First-principles data

With r2SCAN meta-GGA, we obtain for BaVS3 in F222 a theoretical electronic band gap of 0.25 eV. With r2SCAN+U, we obtain for RbFeTcO₅ in C2/m a theoretical electronic band gap of 0.08 eV. Calculations on RbRa2Ta3O10 in Amm2 with HSE06 hybrid DFT yield a theoretical electronic band gap of 3.52 eV. With r2SCAN meta-GGA, we obtain for LaCu₃Hf₄O₁₂ in Im3̄ a theoretical electronic band gap of 0.00 eV. Calculations on CaNi₂AlO₆ in Ama2 with r2SCAN+rVV10 yield a theoretical electronic band gap of 0.59 eV. Calculations on CrSBr in Pmmn with r2SCAN meta-GGA yield a theoretical electronic band gap of 0.98 eV. In experiments on CrSBr (Pmmn), the optical gap is 1.34 eV (295 K, exciton resonance from polarised reflectance). With HSE06 hybrid DFT, we obtain for elpasolite-type K₂NaGaF₆ in Fm3̄m a theoretical electronic band gap of 8.83 eV. Calculations on RbBF4 in I41/amd with DD-r2SCANH with spin-orbit coupling yield a theoretical electronic band gap of 14.69 eV. Calculations on Ra₂CmNbO₆ in Fm3̄m with HSE06 hybrid DFT yield a theoretical electronic band gap of 3.54 eV. Calculations on yttrium selenide fluoride in I4/mmm with r2SCAN meta-GGA yield a theoretical electronic band gap of 2.76 eV. Calculations on Na₂SrV₃O₉ in P2₁/c with r2SCAN+U yield a theoretical electronic band gap of 1.83 eV. With DFT (PBE), we obtain for LaNi₃Al₅ in P4mm a theoretical electronic band gap of 0.00 eV. With HSE06 hybrid DFT, we obtain for beryllium phosphorus nitride in Fd3̄m a theoretical electronic band gap of 5.02 eV. With r2SCAN meta-GGA, we obtain for Mg₂Rh₃Bi in P3̄m1 a theoretical electronic band gap of 0.00 eV. With HSE06 hybrid DFT, we obtain for Na₂RaSb₂ in I4/mmm a theoretical electronic band gap of 0.20 eV. With HSE06 hybrid DFT, we obtain for Hg₂GeSiO₆ in Pmn2₁ a theoretical electronic band gap of 3.85 eV. Calculations on caesium difluorophosphate in Pnma with r2SCAN0 yield a theoretical electronic band gap of 8.47 eV. Calculations on RbAlF4 in P4/mmm with HSE06 hybrid DFT yield a theoretical electronic band gap of 9.41 eV. With DD-RSH-CAM with spin-orbit coupling, we obtain for PbMg(CO3)2 in R-3 a theoretical electronic band gap of 6.99 eV. With HSE06 with spin-orbit coupling, we obtain for Li2AgSb in F-43m a theoretical electronic band gap of 0.65 eV. With HSE06 hybrid DFT, we obtain for CsCd₂PBr₂ in P4̄m2 a theoretical electronic band gap of 2.28 eV. With r2SCAN meta-GGA, we obtain for Ti₅Ge₃C in P6₃/mcm a theoretical electronic band gap of 0.00 eV. Calculations on LiNi5Si2 in P4/mmm with DFT-LDA yield a theoretical electronic band gap of 0.00 eV. Calculations on EuScReH₆ in F4̄3m with r2SCAN meta-GGA yield a theoretical electronic band gap of 0.00 eV. With r2SCAN+rVV10, we obtain for NaNbO₂ in P6₃/mmc a theoretical electronic band gap of 1.73 eV. With DFT (PBE), we obtain for Fe2CrO6 in I4122 a theoretical electronic band gap of 0.59 eV. Calculations on Hg₂GeSe₄ in I4̄ with HSE06 hybrid DFT yield a theoretical electronic band gap of 1.25 eV. In experiments on it, the band gap is 1.17 eV (powder, UV-vis diffuse reflectance). With r2SCAN0, we obtain for benitoite-type KMgP₃O₉ a theoretical electronic band gap of 8.23 eV. With r2SCAN meta-GGA, we obtain for BaAuIn in P6₃/mmc a theoretical electronic band gap of 0.00 eV. Calculations on BaPbF₄ in Pmn2₁ (nonmagnetic calculation) with PBE0 yield a theoretical electronic band gap of 6.75 eV. Calculations on In₃AlN₄ in Pmn2₁ with an optimally tuned hybrid with spin-orbit coupling yield a theoretical electronic band gap of 1.72 eV. Calculations on BaPb₂P₂ in P6₃/mmc with rev-vdW-DF2 yield a theoretical electronic band gap of 0.00 eV.